Computed values

MACE-MPA-0 (machine-learned potential) predicts that the (10-10) surface of RhCo in P6<sub>3</sub>/mmc (slab thickness = 6.8 Å) has a surface energy per unit area of 1.95 J m-2. PBE predicts that substitutional As on the Se site in Pb<sub>2</sub>SeTe in R-3m (1 out of 7) has a computed largest energy gap near the Fermi level of 0.368 eV and a computed E<sub>LUMO</sub> − E<sub>HOMO</sub> of 0.000 eV. Experiment gives undoped PbSe0.5Te0.5 (alloy, Fm-3m) a band gap of 0.3 eV (300 K, optical gap). PBEsol predicts that a neutral vacancy on the H sublattice in Li<sub>2</sub>PtH<sub>4</sub> in I4/mmm (28 atoms per supercell, pure elements as reference) has a defect formation enthalpy ΔH<sub>f</sub> of 1.55 eV. r²SCAN gives In2PN in P-4m2 a B<sub>0</sub> of 94 GPa. BLYP+D3(BJ) gives neutral F at an interstitial site in SiSe<sub>2</sub> (silicon(IV) selenide) in Ibam (36 atoms per supercell) (remark: doubtful) a net magnetic moment of the simulation cell (spin only) of 0.000 μB and a highest spin magnetic moment among all atomic sites of 0.000 μB. PBE predicts that IrSn in P-3m1 has a DOS near E<sub>F</sub> (about ±0.4 eV) of 0.467 states/eV per atom. HSE06@PBE gives the (10-10) surface of wurtzite aluminum monophosphide in P6<sub>3</sub>mc (slab thickness = 13.5 Å) an E<sub>vac</sub> − E<sub>CBM</sub> of 3.63 eV. r²SCAN predicts that SiGe in P6<sub>3</sub>mc has a formation energy from the elements of 0.02 eV per atom. r²SCAN+D3(BJ) predicts that substitutional As on the S site (next to 3 Mo) in TiMoS<sub>2</sub>Se<sub>2</sub> in P3m1 (As doping level: 25%) has a unit-cell edge length a of 3.342 Å, a unit cell dimension c of 12.37 Å, an average bond length at the dopant site (3 nearest neighbors) of 2.513 Å and a volume change per atom of 0.838 %. PBE+D3(BJ) gives an ultrathin sheet of WMoS<sub>4</sub> in C2/m (thickness 1 layer) an energy of cleavage of 0.54 J m-2. r²SCAN gives Hf2ZrTiN4 in C2/m a unit-cell edge length a of 10.49 Å, a b-axis lattice constant of 3.174 Å, a unit cell dimension c of 5.496 Å, a mass density of 10.17 g/cm3, a mean NN distance of 2.209 Å and an angle β between the conventional lattice vectors a and c of 99.96 degrees. r²SCAN predicts that Sc<sub>4</sub>InN<sub>5</sub> in C2/m has a directional harmonic mean hole mass ⟨1/m<sub>h</sub>*⟩⁻¹ of 0.530 m_e. PBE predicts that SnSi<sub>3</sub> in P-4m2 has a computed largest energy gap near the Fermi level of 0.211 eV and a computed E<sub>LUMO</sub> − E<sub>HOMO</sub> of 0.211 eV. PET-OMat-S (machine-learned potential) gives WHfS<sub>4</sub> in Pmma (remark: doubtful: it includes the strain energy of another functional's geometry) a formation energy from the elements of -0.98 eV per atom. vdW-DF-C09 predicts that a sheet of Mo2SeTe3 in Pmn21 (1 layer) has an energy of cleavage of 0.47 J m-2. PET-OMat-S (machine-learned potential) gives neutral N at an interstitial site in elemental silicon-II (32 atoms per supercell, pure elements as reference) a defect formation enthalpy ΔH<sub>f</sub> of 0.14 eV. mBJ gives substitutional Sb on the Te site in altaite (lead monotelluride) (1 out of 16) a computed largest energy gap near the Fermi level of 0.872 eV and a computed E<sub>LUMO</sub> − E<sub>HOMO</sub> of 0.000 eV. In the lab, undoped PbTe (rock salt, Fm-3m) shows a band gap of 0.19 eV (4 K, earlier experiment). MACE-MPA-0 (machine-learned potential) gives Si3GeO8 in P-4m2 (remark: doubtful: the cell and its end members may not have kept one structure) a mixing energy relative to SiO<sub>2</sub> and GeO<sub>2</sub> in the Fd-3m structure of 5.188 meV/atom. TPSS predicts that a neutral Ti vacancy in TiZrCN in R3m (28-atom cell, from the pure elements) (remark: doubtful: it includes the strain energy of another functional's geometry) has a defect formation enthalpy ΔH<sub>f</sub> of 6.08 eV. PET-OMat-S (machine-learned potential) gives In3Ga2Al3N8 in Cm a formation energy from the elements of -0.58 eV per atom. MACE-MPA-0 (machine-learned potential) gives substitutional O on the N site (next to 6 Sc) in Sc<sub>2</sub>InN<sub>3</sub> in P-3m1 (1 out of 12) a substitution energy E<sub>sub</sub> of -2.82 eV. PBE predicts that a sheet of In4Ga4Se5S3 has a mean NN distance of 2.481 Å, a thickness between the outermost atoms of 5.266 Å, a unit-cell edge length a of 3.855 Å, a b-axis lattice constant of 13.44 Å, an average distance between In and its 4 nearest neighbours of 2.639 Å and an average distance between Ga and its 4 nearest neighbours of 2.497 Å. PBEsol predicts that the (010) surface of TaVO5 in P21/m (3.7 Å film) has a surface energy per unit area of 0.52 J m-2. PBE predicts that substitutional Sb on the Sn site in CdSnTe<sub>3</sub> in R3m (1 out of 7) has a unit-cell edge length a of 4.388 Å, a unit cell dimension c of 27.81 Å, an average bond length at the dopant site (6 nearest neighbors) of 3.122 Å and a volume change per atom of 0.096 %.